Calculated properties

formula  space group  case  method  remark  result  measured
Ca4TeSe3  R3m  (11-23) surface  r2SCAN+rVV10  -  surface energy 0.58 J/m2  -
Al2 O4 Sn1  #40  gap: HSE06, wavelength: 589, thickness: 500  r2SCAN with independent particles and HSE06's gap, where absorption reaches 1 per μm  by direct transitions alone, 0.05 eV above the indirect gap  photon energy at which absorption reaches 1 per μm 4.73 eV  -
antifluorite Li₂O  -  -  r2SCANh  -  calculated band gap 6.61 eV  band gap 8.0 eV
Ga3 Sc3 Zn1  #63  -  r2SCAN  -  formation energy -0.57 eV/atom  -
Ga3 Mg4 Rh1  #25  -  r2SCAN, with independent particles  -  film's extinction coefficient k at 193 nm 1.85; film's refractive index n at 193 nm 0.54; thickness for an optical density of 3 at 193 nm 64 nm  -
As4 Ge1 In2 Zn1  #121  -  r2SCAN+rVV10  -  shear modulus 34 GPa; Young's modulus 87 GPa  -
Ba3 Mg1 Nb2 O9  #164  -  r2SCAN  -  volume 13.7 Å³/atom  volume 13.64 Å³/atom (diffraction)
Bi4 In2 S9  #165  -  HSE06  -  calculated band gap 1.26 eV  -
MgRh2P  Cmcm  (021) surface  r2SCAN  -  work function 4.45 eV  -
Ga1 La1 Te2  #63  -  HSEsol  -  density 6.00 g/cm³; energy above competing phases 47 meV/atom  -
Hf3 O8 Sn1  #1  -  r2SCAN, quasi-harmonic to first order  -  thermal expansion along c at 300 K by r2SCAN 10.5 10⁻⁶/K  Hf3 O8 Sn1 (alloy, Pbcn): linear thermal expansion coefficient 4 10⁻⁶/K (303 to 1073 K, approximate mean over 30 to 800 degC)
Nb5 W1  #65  -  the bands' velocities (r2SCAN, with PBEsol's spin-orbit correction)  -  plasma energy in r2SCAN, with any correction for spin-orbit coupling 7.41 eV  -
hexagonal antiperovskite Ba₃BiN  -  -  HSE06  -  calculated band gap 1.40 eV  -
double perovskite NiMnIn₂O₆  -  transition: Curie  HSE06 fit to orders  -  mean-field Curie temperature by the fit to orders in HSE06 110 K; Curie-Weiss temperature by the fit to orders in HSE06 103 K; magnon bandwidth by the fit to orders in HSE06 52 meV; spin-wave stiffness by the fit to orders in HSE06 43 meV Å²  -
Cd2 Mg1 Te3  #9  -  HSEsol  -  static dielectric constant 8.9  -
C1 N3 Ta4  #221  -  r2SCAN  -  spin polarisation of the current, negative for the minority spin 0.00 %; lowest plasma frequency of any direction 9.66 eV; highest plasma frequency of any direction 9.66 eV; resistivity times mean free path 5.4 10⁻¹⁶ Ω m²; resistivity times mean free path, along the best axis 5.4 10⁻¹⁶ Ω m²; resistivity times mean free path, along the worst axis 5.4 10⁻¹⁶ Ω m²  -
Ag1 Ge2 Sr1  #63  (111)-oriented surface  r2SCAN  -  surface energy 0.67 J/m2  -
Ag1 Rb1 S3 Zr1  #11  -  r2SCAN+rVV10  -  bulk modulus 38 GPa  -
Mo1 O6 Sn2  #136  (001)-oriented surface  r2SCAN  -  ionization potential 4.07 eV  -
Ge1 Mg1 O6 Pr2  #148  -  r2SCAN  -  lattice thermal conductivity along a at 300 K by the Boltzmann equation in r2SCAN 2.30 W/(m K); lattice thermal conductivity along b at 300 K by the Boltzmann equation in r2SCAN 2.30 W/(m K); lattice thermal conductivity along c at 300 K by the Boltzmann equation in r2SCAN 3.27 W/(m K); free path beyond which half of the heat is carried at 300 K by the Boltzmann equation in r2SCAN 5.6 nm; mean lattice thermal conductivity with one isotope of each element at 300 K by the Boltzmann equation in r2SCAN 2.65 W/(m K); share of the heat-carrying phonons' scattering that is by four-phonon collisions at 300 K by the Boltzmann equation in r2SCAN 21.0 %  -
2H-ZnS  -  -  strained cells' stresses (r2SCAN+rVV10)  -  longitudinal modulus, as AMSET was given it 127 GPa  -
Ba4 P6 Pd5 Pt1  #71  -  r2SCAN  -  volume 20.7 Å³/atom  -
O9 Sc1 V3  #11  (100)-oriented surface  r2SCAN  -  surface energy 0.38 J/m2  -
Ca1 Nb2 O4  #57  -  DD-r2SCANH with spin-orbit coupling  -  excess of the least direct gap over the band gap by DD-r2SCANH 0.23 eV  -